Calculated properties

## GaAl5SbAs5 (P3m1), -4.5% biaxial strain in the (0001) plane, other dimensions held
DFT (PBEsol) results
remark: without LO-TO splitting
ω_max(Γ): 404 cm-1

## rock-salt lead(II) telluride, uniaxial [111] strain of +3.6%
GFN1-xTB (tight binding) results
remark: without LO-TO splitting
ω_max(Γ): 31 cm-1
measured: unstrained PbTe (rocksalt, Fm-3m): highest zone-centre phonon 25.81 cm⁻¹ (single crystal, 100 K, inelastic neutron scattering)

## Ag10PtAu (Fmmm), +3% biaxial strain parallel to (100), zero out-of-plane strain
DFT (r2SCAN) results
remark: without LO-TO splitting
ω_max(Γ): 151 cm-1

## In2BiS (R-3m)
PET-OMat-S (machine-learned potential) results
remark: without LO-TO splitting
ω_max(Γ): 113 cm-1

## CaZn7O8 (P3m1)
DFT (PBEsol) results
remark: without LO-TO splitting
ω_max(Γ): 543 cm-1

## ZnCd2C3N6 (C2/m), (010) biaxial strain, ε = +1%
r²SCAN+D3(BJ)-ATM results
remark: without LO-TO splitting
ω_max(Γ): 2045 cm-1

## MgLiVO4 (Cmcm)
PET-OMAD-S+D3(BJ) (machine-learned potential) results
remark: without LO-TO splitting
ω_max(Γ): 909 cm-1

## PdNiGe (P4/nmm)
DFT (r2SCAN) results
remark: without LO-TO splitting
ω_max(Γ): 290 cm-1